DFT results

tetragonal Fe₃Pt₂Co₃ (P-4m2), (001)-plane biaxial strain: +1% by GGA-PBE -> mean density of states in a window of roughly ±0.2 eV centred on EF 0.994 states/eV per atom, spin polarization around the Fermi energy -62.68 %, maximum local spin moment 2.799 μ_B, E_strained − E_unstrained 1.609 meV/atom, mean in-plane normal stress in the tension-positive convention 2.204 GPa
orthorhombic Sr₂SnTiO₆ (Pmm2) by PBE0 -> theoretical band gap Eg 4.41 eV
tetragonal Ge₂ZrSnO₆ (P4/mmm), under 8 GPa by DFT-LDA -> theoretical smallest valence-to-conduction band gap at the same k-point 1.733 eV
trigonal TaSiC₂ (P3m1) by GGA-PBE -> mean density of states in a window of roughly ±0.4 eV centred on EF 0.309 states/eV per atom
ordered GaSe₀.₅S₀.₅, 2D form by GGA-PBEsol (remark: without LO-TO splitting) -> maximum zone-center phonon frequency (no LO-TO splitting) 346 cm^-1
cubic PbTe (Fm-3m), under 4 GPa by GFN1-xTB (tight binding) -> GH 51.44 GPa, isotropic Young's modulus in the Voigt–Reuss–Hill (VRH) scheme 133.9 GPa, second-order elastic constant C11 364.1 GPa, second-order elastic constant C12 -12.93 GPa, second-order elastic constant C44 12.51 GPa, ν (Hill average) 0.302; vs lab value: PbTe (Fm-3m) at ambient pressure: shear modulus = 21.1 GPa (300 K, from measured sound speeds, ultrasonic pulse-echo), Young's modulus = 58 GPa, C11 = 107.2 GPa (302 K, ultrasonic pulse-echo); PbTe (altaite, Fm-3m) at ambient pressure: C12 = 7.64 GPa (298 K); PbTe (cubic, Fm-3m) at ambient pressure: Poisson's ratio = 0.27 (293 K, polycrystal average from single-crystal data); PbTe (Fm-3m) at ambient pressure: C44 = 13.22 GPa (single crystal, 300 K)
trigonal AuAg₂Sb (P3m1) by GGA-PBE -> mean density of states in a window of roughly ±0.2 eV centred on EF 0.366 states/eV per atom, direction-averaged Drude plasma frequency 7.890 eV, ab-plane unscreened plasma frequency 8.281 eV, c-axis Drude plasma frequency 7.045 eV, resistivity–mean free path product in the basal plane 8.952 10⁻¹⁶ Ω m²
siderite (FeCO₃), +2.25% [1-100]/[0001] shear strain by GGA-PBEsol -> magnetization M 0.80 Bohr magnetons per atom
tetragonal GdFe₄Al₈ (I4/mmm), (001)-plane biaxial strain: -0.8% by MACE-MPA-0 (machine-learned potential) -> volume 14.5 Å^3/atom
Ga3PAs2 (I-4m2) by GGA-PBEsol -> mass per unit volume 4.956 g/cm^3, average nearest-neighbor distance 2.409 Å, unit-cell edge length a 3.953 Å, c 16.72 Å, mean Ga-site bond distance (CN = 4) 2.419 Å
Cs2FI (R-3m), at 3 GPa by GGA-PBEsol -> volume 33.1 Å^3/atom
HfSSe (P3m1) by optB88-vdW -> compression modulus 37 GPa
ZnO, +4.5% [11-20]/[0001] shear strain by DFT-LDA (remark: doubtful) -> static dielectric constant κ 9.8; vs lab value: unstrained ZnO (P63mc): static permittivity = 9 (300 K, bulk material)
trigonal Rb₃Cl₂Br (P-3m1), using the Cs₃Cl₂Br cell parameters by GW (G0W0 from PBE) -> theoretical band gap Eg 6.53 eV
BaPtSn (P-6m2) by GGA-PBEsol -> mass per unit volume 8.712 g/cm^3, average nearest-neighbor distance 2.953 Å, unit-cell edge length a 4.605 Å, c 4.681 Å, mean Sn-site bond distance (CN = 3) 2.659 Å
hexagonal ZnTe (P6₃mc) by GGA-PBE -> theoretical smallest valence-to-conduction band gap at the same k-point 1.088 eV; vs lab value: ZnTe (F-43m): band gap = 2.26 eV
trigonal WSSe (P-3m1) by GFN1-xTB (tight binding) -> volume 17.9 Å^3/atom
trigonal Nb₃CO₂ (P-3m1), using the Nb₃CN₂ cell parameters by GGA-PBEsol -> average nearest-neighbor distance 2.171 Å, mean O-site bond distance (CN = 6) 2.245 Å
hexagonal NaZnCO₃F (P-6m2), under 4 GPa by r²SCAN (remark: doubtful) -> hole effective mass mh* harmonically averaged over directions 2.482 m₀
trigonal SrZn₂P₂ (P-3m1), +3% [11-20]/[0001] shear strain by PET-MAD-S 1.6 (machine-learned potential) -> lowest optical-branch frequency at the BZ center (negative for an imaginary mode) 91.64 cm^-1
ScGaAl2N4 (Cm) by MS2 -> hole effective mass mh* harmonically averaged over directions 1.907 m₀
ordered WS₀.₅Se₁.₅, 2D form by SCAN (remark: doubtful) -> ionization energy 5.59 eV
trigonal ordered GaP₀.₂₅As₀.₇₅ (P3m1), under 4.5 GPa by PW91 -> theoretical band gap Eg 0.75 eV; vs lab value: GaP0.25As0.75 (alloy, F-43m): band gap = 1.72 eV (film, photoluminescence)
rhombohedral Rb₂Co₃ZrF₁₂ (R-3m) by PBE+U -> formation energy per atom -3.01 eV atom⁻¹